First-principles data

Task: estimate the GGA-PBE result for HgSiN2 [P3m1] (remark: doubtful).
Answer: density of states within about 0.4 eV of the Fermi level 0.104 states/eV per atom

Q: What does vdW-DF-cx give for Co2Ni2SiGe3 [P1] (superlattice period 2 + 2)?
A: The volume is 12.9 Å³ per atom.

Q: What does optB88-vdW give for a nanosheet of HfSeTe (2L, θ = 180°, Te atop Te)?
A: The theoretical band gap is 0.00 eV.

Task: estimate the GGA-PBE result for InGa2N3 [Imm2].
Answer: hole mass (harmonic mean over directions) 0.189 m_e

Q: What does PW91 give for RhPt [P4/mmm] (superlattice period 1 + 1)?
A: The density of states within about 0.4 eV of the Fermi level is 1.689 states/eV per atom.

Task: estimate the LDA result for CuAgAl2Se4 [Pc] (superlattice period 2 + 2) (remark: doubtful: it includes the strain energy of another functional's geometry).
Answer: formation energy -0.56 eV per atom

Task: estimate the GGA-PBE result for CrMoNi6 [Pmm2] (superlattice period 1 + 1).
Answer: net magnetic moment 0.22 μB per atom

Q: What does PBE+D3(BJ) give for a sheet of HfSe2 (two layers, turned 180°, Se over Hf)?
A: The lattice constant a is 3.727 Å, the mean distance to the nearest neighbour is 2.673 Å, the height between the outermost atoms is 9.371 Å and the spacing of the two layers' centres is 6.198 Å.

Task: estimate the PET-OMat-S (machine-learned potential) result for V3Mn3SnPb [P-6m2] (superlattice period 1 + 1).
Answer: formation energy 0.13 eV per atom

Task: estimate the PET-MAD-S 1.6+D3(BJ) (machine-learned potential) result for a nanosheet of SbBiSeTe2.
Answer: formation energy -0.22 eV per atom

Task: estimate the GGA-PBEsol result for anatase TiO2 [I41/amd].
Answer: theoretical band gap 2.08 eV
In experiments on TiO2 (I41/amd), the band gap is 3.2 eV (anatase, bulk value).

Task: estimate the PBE+D3(BJ) result for a nanosheet of CdInAlS4 (double layer, interlayer rotation 180°, S over a subsurface S site) (remark: doubtful).
Answer: electron affinity 4.18 eV

Task: estimate the GGA-PBE result for HfWN2 [P-3m1].
Answer: volume 11.0 Å³ per atom

Task: estimate the GGA-PBEsol result for MnCuCdAl [P4mm].
Answer: lattice constant a 2.833 Å, lattice constant c 7.105 Å, density 7.508 g/cm³, mean distance to the nearest neighbour 2.608 Å and mean distance from Al to its 12 nearest neighbours 2.645 Å

Task: estimate the r²SCAN result for Zr2CSe MAX phase [P63/mmc].
Answer: theoretical band gap 0.00 eV
Measurements on Zr2CSe (P63/mmc) find a band gap of 0 eV (211 MAX phase, hexagonal, metallic, no gap).

Task: estimate the GGA-PBE result for MnCdAsI [P3m1].
Answer: density of states within about 0.4 eV of the Fermi level 0.455 states/eV per atom, spin polarisation near the Fermi level -18.54 % and largest spin moment on one atom 3.921 μB

Q: What does r²SCAN give for Pt4GeSi3 [Pm] (remark: doubtful: it includes the strain energy of another functional's geometry)?
A: The formation energy is -0.63 eV per atom.

Task: estimate the GGA-PBEsol result for HfZrW2C2 [P3m1] (superlattice period 1 + 1).
Answer: volume 14.0 Å³ per atom

Task: estimate the LDA result for CoNiB2 [Amm2].
Answer: density of states within about 0.4 eV of the Fermi level 0.462 states/eV per atom

Q: What does LDA give for HfZrSe2Te2 [C2/m] (superlattice period 2 + 2)?
A: The density of states within about 0.4 eV of the Fermi level is 0.250 states/eV per atom.

Task: estimate the PET-OMAD-S (machine-learned potential) result for MoW3 [R-3m].
Answer: formation energy 0.00 eV per atom

Task: estimate the HSE06@PBE result for a nanosheet of SnS2.
Answer: ionization potential 7.32 eV

Q: What does HSE06@PBE give for a nanosheet of InGaS2 (2L, parallel orientation, S eclipsing S) (remark: doubtful)?
A: The electron affinity is 4.52 eV.

Task: estimate the PET-OMAD-S+D3(BJ) (machine-learned potential) result for GaScAs2 [R3m].
Answer: formation energy -0.45 eV per atom